Calculated properties

Sc5SiTe4 in I4/m (+4.5% biaxial strain in the (001) plane) was studied in PET-OMAD-S (machine-learned potential), where its atomic volume equals 25 Å3/atom.

Within DFT-r2SCAN, InGaPSb in P2221, no. 17 (under biaxial strain of +2% in the (001) plane) is found to have an atomic volume of 28 Å3/atom.

TaCo6Cu in P4/mmm (+1% uniaxial strain along [001]) was studied in MACE-MPA-0 (machine-learned potential), where its atomic volume equals 12 Å3/atom.

Within DFT-r2SCAN, Hf7AlC2N2 in Pmm2, no. 25 is found to have an atomic volume of 15 Å3/atom.

the calcium zinc bismuth antimonide CaZnBiSb in I4/mmm, no. 139 was studied in DFT-HSE06, where its atomic volume equals 27 Å3/atom.

Within rigid-ion Morse (force field), Sr4Zr3O10 in I4/mmm (+2% uniaxial strain along [100]) is found to have an atomic volume of 15 Å3/atom.

Ba3Sr2CaPd3Ag3 in C2, no. 5 (under biaxial strain of -2% in the (100) plane) was studied in r2SCAN+rVV10, where its atomic volume equals 29 Å3/atom.

Within DFT-PBEsol, Ru7Co in Fm-3m (+0.8% biaxial strain in the (001) plane) is found to have an atomic volume of 13 Å3/atom.

Within DFT-PBEsol, Ge2Sn4Se5Te in P3m1, no. 156 is found to have an atomic volume of 25 Å3/atom.

the La-Pd compound LaPd in Cmcm, no. 63 was studied in DFT-PBEsol, where its atomic volume equals 25 Å3/atom.

the lutetium copper sulfide LuCu6S8 in Fm-3m, no. 225 was studied in DFT-HSE06, where its atomic volume equals 23 Å3/atom.

the Sc-Ag-Mg-Al compound Sc4Ag2MgAl in R-3m, no. 166 (ε_[11-20] = +1.5%, uniaxial) was studied in DFT-PBEsol, where its atomic volume equals 20 Å3/atom.

NaHgS in C2/m was studied in DFT-r2SCAN, where its atomic volume equals 26 Å3/atom.

In the lab, unstrained C4H10N2O2 (Pnma) shows a volume of 10.03 Å³/atom (293 K, diffraction). Within r2SCAN+D3(BJ), C4H10N2O2 in Pnma, no. 62 (under biaxial strain of +0.8% in the (100) plane) is found to have an atomic volume of 9 Å3/atom.

Fe3CoPdNi in P4mm was studied in PET-OMat-S (machine-learned potential), where its atomic volume equals 12 Å3/atom.

the Ru-Co-Ni compound Ru2Co3Ni in Pm, no. 6 (3 GPa) was studied in DFT-PBEsol, where its atomic volume equals 11 Å3/atom.